DFT results

[r²SCANh] Ta3N5 (Cmcm), on the r2SCAN structure: computed least direct gap = 2.45 eV
[QSGW with the vertex] rhombohedral B4C (R-3m), on the r2SCAN structure: computed least direct gap = 2.74 eV [measured: band gap 2.09 eV (optical measurements)]
[revPBE+D3] monoclinic La₂Ti₂O₇: electronic permittivity = 5.60
[MS2] CsCl-type TlBr (Pm-3m): volume = 31.1 Å³ per atom [measured: volume 31.52 Å³/atom (diffraction)]
[r²SCAN0] BaLa₂In₂Se₇ (Pbam): formation energy = -1.85 eV per atom
[r2SCAN] GaV₄S₈ (F4̄3m): cohesive energy = 4.61 eV per atom
[r²SCAN0] 6H-Ba₃ZnSb₂O₉: static dielectric constant = 18.1 [measured: static permittivity 13 (ceramic, at 7.7 GHz)]
[r²SCAN, corrected for spin-orbit coupling] cubic Laves phase TaCo₂: formation energy = -0.11 eV per atom